DFT results

When tetragonal F1 In1 O3 Sr2 [P4/nmm] is calculated with r²SCAN, the harmonic average of the effective mass of holes over crystal directions is 0.840 mₑ.
We ran TM on KRhTe2 [R-3m] and found that its mean atomic volume is 27.5 Å³/atom.
In experiments on unstrained AgGaSe2 (I-42d), the highest zone-centre phonon is 254.8 cm⁻¹ (Raman scattering). We ran PET-OMAD-S+D3(BJ) (machine-learned potential) on chalcopyrite AgGaSe2 [I-42d] (uniaxial strain ∥ [110]: +2.4%, transverse dimensions constant) (remark: without LO-TO splitting) and found that its ω_max(Γ) is 239 cm⁻¹.
In the lab, In1 Nb1 O4 (P2/c) shows a volume of 11.96 Å³/atom (diffraction). When tetragonal In1 Nb1 O4 [I4_1md] is calculated with r2SCAN+rVV10, the mean atomic volume is 12.3 Å³/atom.
We ran MS2 on cubic Al2 Pd1 Ru1 [Fm-3m] and found that its electronic density of states near the Fermi level (within about 0.2 eV) is 0.341 states/eV per atom.
When rhombohedral Au2 Br6 La1 Rb1 [R3] (in the RbLaIn2Br6 lattice) is calculated with HSE06, the theoretical bandgap energy is 3.03 eV.
When tetragonal In1 Rh4 V4 Zn3 [I4mm] is calculated with PBEsol, the mean atomic volume is 13.9 Å³/atom.
When tetragonal In1 N5 Sc4 [I4/m] is calculated with PBEsol, the enthalpy of formation is -1.59 eV atom⁻¹.
When cubic Al2 Co1 Fe1 [Fm-3m] (pressurized to 5 GPa) is calculated with HSE06, the theoretical bandgap energy is 0.00 eV.
We ran HSE06 on tetragonal Au1 Ir1 Sc4 [P4/mmm] and found that its electronic density of states near the Fermi level (within about 0.2 eV) is 0.547 states/eV per atom, its electron spin polarization in an energy window around EF is 53.85 %, its Voigt–Reuss–Hill shear modulus is 39.36 GPa, its E_Hill is 102.6 GPa, its C11 is 166.1 GPa and its C12 is 38.29 GPa.
We ran PBEsol on monoclinic Cu4 Ga2 Ni1 Pt5 [C2/m] (pressurized to 4 GPa) and found that its electronic density of states near the Fermi level (within about 0.4 eV) is 0.443 states/eV per atom.
When tetragonal Ca1 Pb4 Se5 [I4/m] is calculated with HSE06, the theoretical bandgap energy is 1.46 eV.